monoclinic Cu<sub>3</sub>Zn<sub>2</sub>Al<sub>5</sub> in Cm, monoclinic, -2.4% uniaxial strain along [001] by PBEsol+D3(BJ) → DOS near E<sub>F</sub> (about ±0.2 eV) 0.236 states/eV per atom
trigonal platinum dibismuthide in P31m, trigonal, -3% biaxial strain in the (0001) plane by GGA-PBEsol (remark: doubtful) → DOS near E<sub>F</sub> (about ±0.2 eV) 0.338 states/eV per atom, E<sub>strain</sub> 17.35 meV per atom
cubic PbFeO<sub>3</sub> in Pm-3m, cubic by PW91 → DOS near E<sub>F</sub> (about ±0.2 eV) 0.271 states/eV per atom, spin polarisation near the Fermi level -6.48 %, maximum spin magnetic moment on a single atom 2.844 μ_B; vs observed: PbFeO3 (charge-ordered orthorhombic perovskite superstructure, Cmcm): ordered moment 3.8 μB (for Fe, 2 K, neutron powder diffraction)
diamond-cubic Ge in Fd-3m by GGA-PBE → DOS near E<sub>F</sub> (about ±0.2 eV) 0.015 states/eV per atom
trigonal HfSi<sub>3</sub>C<sub>2</sub>Ge<sub>2</sub> in P3m1, trigonal by rVV10 → DOS near E<sub>F</sub> (about ±0.2 eV) 0.324 states/eV per atom
tetragonal Na<sub>2</sub>Al<sub>2</sub>SiGe in P4mm, tetragonal by GGA-PBE → DOS near E<sub>F</sub> (about ±0.2 eV) 0.157 states/eV per atom
W4MoN5 in Cm by PW91 → DOS near E<sub>F</sub> (about ±0.2 eV) 0.533 states/eV per atom
orthorhombic PtPd<sub>3</sub>Ge<sub>2</sub>Si<sub>2</sub> in Amm2, orthorhombic by GGA-PBE → DOS near E<sub>F</sub> (about ±0.2 eV) 0.231 states/eV per atom
cubic NiCu<sub>2</sub>Al in F-43m, cubic, at 1.5 GPa by GGA-PBE → DOS near E<sub>F</sub> (about ±0.2 eV) 0.396 states/eV per atom, mean Fermi velocity ⟨v<sub>F</sub>⟩ 8.141 10⁵ m/s
trigonal CoNiCuAl<sub>3</sub> in P3m1, trigonal by TPSS → DOS near E<sub>F</sub> (about ±0.2 eV) 0.402 states/eV per atom
Zr3Nb3Ga2 in Pmm2, on the lattice of Ta3Nb3Ga2 by GGA-PBEsol → DOS near E<sub>F</sub> (about ±0.2 eV) 1.181 states/eV per atom
orthorhombic Nb<sub>2</sub>CN in Pmm2, orthorhombic, -1% biaxial strain in the (100) plane by r²SCAN → DOS near E<sub>F</sub> (about ±0.2 eV) 0.509 states/eV per atom, mean Fermi velocity ⟨v<sub>F</sub>⟩ 3.870 10⁵ m/s, E<sub>strain</sub> 4.914 meV per atom, mean biaxial stress (tension positive) -7.236 GPa
monoclinic TaWMo<sub>6</sub> in Pm, monoclinic, -1% biaxial strain in the (001) plane by AM05 → DOS near E<sub>F</sub> (about ±0.2 eV) 0.540 states/eV per atom
ZrSnSe<sub>4</sub>, two-dimensional crystal, +2.4% uniaxial strain in its plane, at right angles to a shortest lattice vector by GGA-PBEsol → DOS near E<sub>F</sub> (about ±0.2 eV) 0.204 states/eV per atom
tetragonal TiAlCu<sub>2</sub> in P4mm, tetragonal by GGA-PBEsol → DOS near E<sub>F</sub> (about ±0.2 eV) 0.643 states/eV per atom, mean Fermi velocity ⟨v<sub>F</sub>⟩ 3.620 10⁵ m/s, intraband plasma frequency ω<sub>p</sub> (isotropic average) 4.662 eV, ħω_p,ab 4.408 eV, c-axis Drude plasma frequency 5.132 eV, ⟨ρλ⟩ (orientational average) 10.11 10⁻¹⁶ Ω m²
orthorhombic AlWN<sub>2</sub> in Imm2, orthorhombic by GGA-PBEsol → DOS near E<sub>F</sub> (about ±0.2 eV) 0.324 states/eV per atom, mean Fermi velocity ⟨v<sub>F</sub>⟩ 3.827 10⁵ m/s
monoclinic FeNbO<sub>2</sub>S<sub>2</sub> in Pm, monoclinic, at 8 GPa by GGA-PBE → DOS near E<sub>F</sub> (about ±0.2 eV) 0.435 states/eV per atom, spin polarisation near the Fermi level 8.68 %, maximum spin magnetic moment on a single atom 0.553 μ_B
Sn3STe2 in I4/mmm, on the lattice of Zn3STe2 by GGA-PBEsol → DOS near E<sub>F</sub> (about ±0.2 eV) 0.338 states/eV per atom
orthorhombic ordered FeS<sub>0.25</sub>Te<sub>0.75</sub> in Pmm2, orthorhombic, +1% biaxial strain in the (100) plane by r²SCAN → DOS near E<sub>F</sub> (about ±0.2 eV) 0.638 states/eV per atom, spin polarisation near the Fermi level 16.08 %, maximum spin magnetic moment on a single atom 2.624 μ_B
B2 ScAl by r²SCAN → DOS near E<sub>F</sub> (about ±0.2 eV) 0.378 states/eV per atom, mean Fermi velocity ⟨v<sub>F</sub>⟩ 5.006 10⁵ m/s
tetragonal AuGaSe<sub>2</sub> in P4/nmm, tetragonal by GGA-PBE → DOS near E<sub>F</sub> (about ±0.2 eV) 0.268 states/eV per atom
hexagonal Li<sub>2</sub>CdGe in P-6m2, hexagonal by GGA-PBEsol → DOS near E<sub>F</sub> (about ±0.2 eV) 0.474 states/eV per atom, mean Fermi velocity ⟨v<sub>F</sub>⟩ 8.021 10⁵ m/s
cubic NbCu<sub>2</sub> in Fd-3m, cubic by GGA-PBEsol → DOS near E<sub>F</sub> (about ±0.2 eV) 1.529 states/eV per atom
half-Heusler MgAuSn by GGA-PBE → DOS near E<sub>F</sub> (about ±0.2 eV) 0.349 states/eV per atom, mean Fermi velocity ⟨v<sub>F</sub>⟩ 9.817 10⁵ m/s